{"compound": "C₆H₅NO₃", "space_group": "P2₁/m, #11", "system": "at 2 GPa", "method": "r2SCAN+D3(BJ)-ATM", "volume [Å³ per atom]": 9, "measured": "C6H5NO3 (P21/m) at ambient pressure: volume = 9.91 Å³/atom (125 K, diffraction)"}
{"compound": "PdYGeSi", "space_group": "Cmcm, #63", "system": "+0.5% biaxial strain in the (010) plane", "method": "r2SCAN", "volume [Å³ per atom]": 19}
{"compound": "RhNaSe₂", "space_group": "R3̄m, #166", "method": "PBEsol", "volume [Å³ per atom]": 20}
{"compound": "Li4Sr4Bi3Sb", "space_group": "I4mm", "system": "-0.75% uniaxial strain along [100]", "method": "HSE06", "volume [Å³ per atom]": 29}
{"compound": "ScGeSbSe₄", "space_group": "R3m, #160", "method": "rev-vdW-DF2", "volume [Å³ per atom]": 25}
{"compound": "Sn₂CuPd₉", "space_group": "P4/mmm, #123", "system": "+1% uniaxial strain along [110]", "method": "r2SCAN", "volume [Å³ per atom]": 16}
{"compound": "Ni₂PtCo₂Cu₃", "space_group": "Fmmm, #69", "method": "r2SCAN", "volume [Å³ per atom]": 12}
{"compound": "Pb₅Si₄C₃", "space_group": "Pm, #6", "method": "PBEsol", "volume [Å³ per atom]": 23}
{"compound": "Ga₂Sr", "space_group": "P6/mmm, #191", "system": "+3% uniaxial strain along [1-100]", "method": "PBEsol", "volume [Å³ per atom]": 25}
{"compound": "Au₂Ag₇", "space_group": "I4/mmm, #139", "method": "r2SCAN", "volume [Å³ per atom]": 17}
{"compound": "trirutile VTa₂O₆", "system": "+2% biaxial strain in the (100) plane", "method": "r2SCAN", "remark": "not the ground state", "volume [Å³ per atom]": 12, "measured": "unstrained VTa2O6 (P42/mnm): volume = 11.05 Å³/atom (diffraction)"}
{"compound": "CaSb", "space_group": "P6₃/mmc, #194", "system": "+3% biaxial strain in the (0001) plane", "method": "PBEsol", "remark": "doubtful: the k-mesh, or the interpolation on it, may be too coarse", "volume [Å³ per atom]": 33}
{"compound": "MgCu2SiSSe3", "space_group": "P1", "system": "P1 order with 50% unlike pairs", "method": "PBEsol", "volume [Å³ per atom]": 21}
{"compound": "Cu₂Pt₃Rh₂", "space_group": "R3m, #160", "system": "at 4 GPa", "method": "PET-MAD-S 1.6 (machine-learned potential)", "volume [Å³ per atom]": 14}
{"compound": "Co₂Ti₅", "space_group": "C2/c, #15", "system": "-1% uniaxial strain along [010]", "method": "PET-OMat-S (machine-learned potential)", "volume [Å³ per atom]": 15}
{"compound": "chalcopyrite-type CuPN₂", "system": "+0.8% biaxial strain in the (100) plane", "method": "r2SCAN", "volume [Å³ per atom]": 10}
{"compound": "Al₈Y₃Ca", "space_group": "R3m, #160", "system": "-1% biaxial strain in the (0001) plane", "method": "MACE-MPA-0 (machine-learned potential)", "volume [Å³ per atom]": 20}
{"compound": "AlScK₂F₄Cl₄", "space_group": "I4/mmm, #139", "method": "HSE06", "volume [Å³ per atom]": 20}
{"compound": "SnMg₂S₄", "space_group": "I4̄2m, #121", "method": "LDA", "volume [Å³ per atom]": 24}
{"compound": "MgWMn2B4", "space_group": "Pmmm", "method": "rev-vdW-DF2", "volume [Å³ per atom]": 10}
{"compound": "vacancy-ordered double perovskite Cs₂TeBr₆", "method": "PBEsol+D3(BJ)-ATM+SOC", "volume [Å³ per atom]": 33, "measured": "volume = 35.85 Å³/atom (diffraction)"}
{"compound": "Al₄Cr₃", "space_group": "I4/mmm, #139", "system": "-1.6% biaxial strain in the (001) plane", "method": "PET-OMat-S (machine-learned potential)", "volume [Å³ per atom]": 13}
{"compound": "BeMnO2", "space_group": "I-42d", "method": "r2SCAN", "remark": "not the ground state", "volume [Å³ per atom]": 10}
{"compound": "GaV₂Cl₆", "space_group": "C2/m, #12", "method": "r2SCAN+rVV10", "volume [Å³ per atom]": 22}